Simulation summary

Rb2AuCl (Cmcm) was studied in WC (remark: without LO-TO splitting), where its highest phonon wavenumber at q = 0 (without LO–TO splitting) equals 156 cm^-1.

Within PET-OMAD-S (machine-learned potential), Ba2AuAs (Fm-3m) is found to have a formation energy from the elements of -0.90 eV atom⁻¹.

Within AM05, CuAuAgIn (I-4m2) is found to have a density of electronic states g(E) within roughly 0.2 eV on either side of the Fermi level of 0.305 states/eV per atom and a ⟨vF⟩ of 11.14 10⁵ m/s.

D019 Fe3Ga (-0.8% biaxial strain in the (10-10) plane) was studied in DFT-PBEsol, where its mean atomic volume equals 11.4 Å³ per atom. In experiments on unstrained Fe3Ga (Pm-3m), the volume is 12.45 Å³/atom (diffraction).

Within hybrid DFT (HSE06), Cs4RbCuO2Te (P4/mmm) (+3.38% shear strain between [110] and [001]) is found to have a theoretical smallest direct gap of 1.978 eV, an elastic strain energy of 0.728 meV per atom and a shear stress τ of 0.187 GPa.

SrCd2O3 (Cmmm) (on the lattice of SrCu2O3) was studied in PBEsol+SOC, where its density of electronic states g(E) within roughly 0.2 eV on either side of the Fermi level equals 0.264 states/eV per atom.

Within DFT (r2SCAN), KScSe2 (R-3m) (on the lattice of KScS2) is found to have a lowest q = 0 optical phonon frequency ν_opt (minus sign if imaginary) of 144.8 cm^-1, an average electronic part of the relative permittivity of 6.213, a static refractive index n(0) averaged over directions of 2.493 and a birefringence (ne − no) of -0.451.

Within PBEsol+SOC, Ti2ZrVGe2 (P-4m2) (-1.5% biaxial strain in the (001) plane, other dimensions held) is found to have a density of electronic states g(E) within roughly 0.2 eV on either side of the Fermi level of 0.857 states/eV per atom.

SrAlGaB2O7 (R3) (+3% biaxial strain in the (0001) plane, other dimensions held) was studied in r²SCAN0, where its theoretical band gap equals 6.99 eV.

Within hybrid DFT (HSE06), Mg2C3 (C2/m) (+1.2% uniaxial strain along [001]) is found to have a lattice parameter a of 4.762 angstrom, a lattice parameter b of 4.656 angstrom, a lattice parameter c of 5.069 angstrom, a ρ of 2.589 g/cm3, a mean nearest-neighbour distance of 1.687 angstrom and a d_min(C–first shell) of 1.319 angstrom. In the lab, Mg2C3 (C2/m) shows a = 4.831, b = 4.7 Å (synchrotron powder X-ray diffraction, on the paper's own axes). In the lab, unstrained Mg2C3 (β, monoclinic, C2/m) shows a density of 2.58 g/cm³.

KZnAs (P6_3/mmc) was studied in DFT (r2SCAN), where its theoretical band gap equals 0.84 eV.

Within hybrid DFT (HSE06), K2TeI6 (Fm-3m) is found to have a theoretical smallest direct gap of 2.242 eV and a reciprocal of the direction-averaged inverse hole effective mass of 1.347 m_e.

Within DFT-PBEsol, CsNbS2 (P-6m2) is found to have a lowest q = 0 optical phonon frequency ν_opt (minus sign if imaginary) of 73.91 cm^-1.

Within DFT (r2SCAN), Au (-1.5% biaxial strain in the (111) plane) is found to have a density of electronic states g(E) within roughly 0.2 eV on either side of the Fermi level of 0.269 states/eV per atom, a ⟨vF⟩ of 14.30 10⁵ m/s, a direction-averaged Drude plasma frequency of 9.179 eV, a free-carrier plasma energy in the ab plane of 9.234 eV, a Drude plasma frequency for light polarized along c of 9.066 eV and an orientation-averaged ρλ product of 8.471 10⁻¹⁶ Ω m². In experiments on unstrained Au (Fm-3m), the plasma energy is 9.03 eV, the plasma energy is 9.02 eV (Drude fit to measurements, epsilon infinity taken as 1) and the plasma energy is 9 eV (approximate, Drude plasma energy).

Ca2Zn3 (Immm) was studied in DFT-PBEsol, where its bulk resistivity at room temperature equals 18.6 μΩ cm.

Within LAK, IrRh4Al5 (P4/m) (remark: doubtful: it includes the strain energy of another functional's geometry) is found to have a formation energy from the elements of -1.12 eV atom⁻¹.

Within DFT (r2SCAN), YTeH (P-6m2) (remark: doubtful) is found to have a me* of 0.36 m_e.

Hf2GeTiO8 (Cmmm) was studied in DFT-PBEsol (remark: without LO-TO splitting), where its highest phonon wavenumber at q = 0 (without LO–TO splitting) equals 799 cm^-1.

Ag4BC (P4/mmm) was studied in hybrid DFT (HSE06) (remark: doubtful: it includes the strain energy of another functional's geometry), where its ΔH_mix relative to Ag2B (Fm-3m) and Ag2C (Fm-3m) equals -6.196 meV per atom.

Within SOGGA, TiNi5 (Cmmm) is found to have a lowest q = 0 optical phonon frequency ν_opt (minus sign if imaginary) of 191.9 cm^-1.

WNi3 (P63/mmc) was studied in MACE-MPA-0 (machine-learned potential) (remark: without LO-TO splitting), where its highest phonon wavenumber at q = 0 (without LO–TO splitting) equals 230 cm^-1.

BaRuIrGe2 (F222) was studied in r²SCAN-L, where its theoretical band gap equals 0.00 eV.

Within hybrid DFT (HSE06), Ti6AuPd (Pm-3) is found to have a formation energy from the elements of -0.35 eV atom⁻¹.

Within HSE12s, CsNaPdH2 (I4mm) is found to have a theoretical band gap of 0.77 eV.

Within hybrid DFT (HSE06), RbHgAlF6 (P312) (on the lattice of RbHgGaF6) is found to have a lowest q = 0 optical phonon frequency ν_opt (minus sign if imaginary) of 63.03 cm^-1.

ZnCd4S2Se3 (R3m) (-1% biaxial strain in the (0001) plane) was studied in DFT-PBEsol, where its mean atomic volume equals 25.3 Å³ per atom.

Within SG4, La2CdCu (Amm2) is found to have a formation energy from the elements of -0.12 eV atom⁻¹.

Within SevenNet-l3i5 (machine-learned potential), Hg5SSeTe3 (R3m) (+1% uniaxial strain along [0001]) is found to have a lowest q = 0 optical phonon frequency ν_opt (minus sign if imaginary) of 13.96 cm^-1.

Within DFT (r2SCAN), TiZnB (P-3m1) is found to have a (ρλ)_c of 38.49 10⁻¹⁶ Ω m².

Within hybrid DFT (HSE06), MnNiP4 (P2/m) is found to have a mean atomic volume of 12.8 Å³ per atom.

Within LC-ωPBE+SOC, RbMg4Sb3 (P4/mmm) (at 8 GPa) is found to have a mean atomic volume of 25.2 Å³ per atom.

Within r²SCAN+SOC, LiCuInAlS4 (I-4) is found to have a formation energy from the elements of -1.07 eV atom⁻¹.